Calculated properties

crystal & symmetry & case & theory & remark & result & experimental value \\
\hline
monoclinic K2 Mg2 Sn1 Te4 & C2/m, monoclinic & in the unit cell of Tl2SnMg2Te4 & HSE & - & computed minimum direct band gap 1.673 eV & - \\
triclinic Ga3 In1 S2 Te4 & P1, triclinic & - & GGA-PBEsol & - & conduction-band effective mass 0.22 m₀ & - \\
monoclinic Li2 S1 Te3 Tl2 & C2, monoclinic & ε_biax = -0.5% in the (001) plane & r²SCAN & - & average volume per atom 31.3 Å^3/atom & - \\
orthorhombic Ca1 Cu4 La1 & Imm2, orthorhombic & - & r²SCAN & - & lowest Γ-point phonon frequency excluding acoustic modes (imaginary reported as negative) 79.55 cm⁻¹ & - \\
trigonal Au1 Cu1 Pd1 Sn2 & P3m1, trigonal & - & GGA-PBEsol & - & average volume per atom 18.5 Å^3/atom & - \\
trigonal Hf2 Mo1 & P-3m1, trigonal & - & GGA-PBEsol & - & basal-plane ρλ 10.26 10⁻¹⁶ Ω m²; out-of-plane (c-axis) ρλ product 8.979 10⁻¹⁶ Ω m²; Poisson's ratio (Voigt–Reuss–Hill average) 0.377; longitudinal sound speed in the polycrystalline material 3.870 km/s; polycrystalline transverse sound velocity 1.723 km/s; Debye temperature derived from elastic moduli 217.4 K & - \\
NiAl2 & Fm-3m & - & GW (G₀W₀@PBE) & - & DOS within ~0.2 eV of EF 0.498 states/eV per atom; mean Fermi speed 7.591 10⁵ m/s & - \\
hexagonal Ge2 Rh1 Zn3 Zr3 & P-62m, hexagonal & - & r2SCAN+SOC & - & DOS within ~0.2 eV of EF 0.290 states/eV per atom & - \\
MgThI6 & P-31m & - & HSE06+D3(BJ) & - & hole effective mass mh* harmonically averaged over directions 0.984 m₀; VRH shear modulus G 8.34 GPa; modulus of elasticity (Hill average) 20.81 GPa; elastic tensor component C11 25.10 GPa; elastic tensor component C12 5.90 GPa; elastic tensor component C13 3.87 GPa & - \\
monoclinic Cu1 Li5 O4 & C2/m, monoclinic & ε_biax = -1.5% in the (100) plane & PBEsol+U & - & E_strained − E_unstrained 2.000 meV atom⁻¹; half-trace of the in-plane stress tensor (compression negative) -2.345 GPa & - \\
Sc6In3PN2 & C2/m & - & LDA & doubtful: it includes the strain energy of another functional's geometry & ΔHf -1.29 eV atom⁻¹ & - \\
triclinic N1 O2 & P-1, triclinic & pressure: 8 GPa & optPBE-vdW & - & average volume per atom 10.2 Å^3/atom & N1 O2 (P21/c) at ambient pressure: volume 13.54 Å³/atom (228 K, diffraction) \\
rhombohedral As2 Ga7 N5 & R3m, rhombohedral & - & PET-MAD-S 1.6 (machine-learned potential) & - & elastic tensor component C44 25.90 GPa; Poisson's ratio (Voigt–Reuss–Hill average) 0.301; longitudinal sound speed in the polycrystalline material 4.988 km/s; polycrystalline transverse sound velocity 2.663 km/s; Debye temperature derived from elastic moduli 362.5 K & - \\
Rb2MnI4 & I4/mmm & - & GGA-PBEsol & - & bulk modulus B0 15 GPa & - \\
trigonal O6 Sn1 Ti2 & P-31m, trigonal & - & GGA-PBEsol & - & bulk modulus B0 210 GPa & - \\
B1 TaC & - & ε_[111] = +1.5%, uniaxial & PET-MAD-S 1.6 (machine-learned potential) & - & average volume per atom 11.1 Å^3/atom & unstrained TaC (Fm-3m): volume 11.04 Å³/atom (diffraction) \\